Simulation summary

With PBE, we obtain for HgCdS2 [Cm] (on the lattice of HgZnS2) a mean electron mass of 0.07 electron masses. Calculations on ordered Y₃Sc₀.₅In₀.₅N₄ [C2/m] (strained +3.6% in shear between [001] and [010]) with PBE yield an energy relative to the unstrained cell of 6.324 meV/atom and a shear stress of 3.979 GPa. With PET-MAD-S 1.6 (machine-learned potential), we obtain for SbGaPAs [Pm] an energy of formation of -0.03 eV per atom. With PBEsol, we obtain for B1 TaC a volume of 11.0 Å³ per atom. Experiment gives it a volume of 11.04 Å³/atom (diffraction). With PBEsol, we obtain for rock-salt NaF [Fm3̄m] a calculated smallest direct gap of 6.181 eV. In the lab, it shows a band gap of 11.5 eV. Calculations on wurtzite ZnTe [P63mc] (at 4 GPa) with GW (G0W0 from PBE) yield a calculated smallest direct gap of 2.508 eV. Experiment gives ZnTe (P63mc) a band gap of 2.3 eV (nanostructure, micro-photoluminescence of single nanowires at room temperature). Calculations on a nanosheet of GaTe with rSCAN yield a calculated smallest direct gap of 2.449 eV. With PBE+U, we obtain for MgAgFeF₆ [P321] an energy of formation of -2.70 eV per atom. With HSE06@PBE, we obtain for a nanosheet of BiSbSe₃ (remark: doubtful) an electron affinity of 4.79 eV. Calculations on GaInO₃ [R3̄] with SevenNet-0 (machine-learned potential) yield a lowest optical phonon at the zone centre (negative if imaginary) of 121.3 cm⁻¹. Calculations on Hf₂ZrNiSi₄ [Pm] with LDA yield a density of states within about 0.2 eV of the Fermi level of 0.526 states/eV per atom. With SevenNet-l3i5 (machine-learned potential), we obtain for ordered Sc₂Hf₀.₅Zr₀.₅SiO₇ [Cm] (remark: without LO-TO splitting) a top optical phonon of 1005 cm⁻¹. With PET-OMat-S (machine-learned potential), we obtain for LiSc2Ga2 [P4/mbm] a volume of 19.6 Å³ per atom. Calculations on RuNi [P4/mmm] with WC yield a density of states within about 0.2 eV of the Fermi level of 1.419 states/eV per atom and a mean Fermi velocity of 3.566 10⁵ m/s. With PBEsol, we obtain for Co₃Cu₄Al₅ [Cmm2] (lattice parameters set to Ir₃Cu₄Al₅ values) a density of states within about 0.4 eV of the Fermi level of 0.606 states/eV per atom, a spin polarisation near the Fermi level of -21.82 % and a largest spin moment on one atom of 1.405 μB. Calculations on L11 AgSbTe₂ with r²SCAN+rVV10 (remark: doubtful) yield a mean Fermi velocity of 6.057 10⁵ m/s.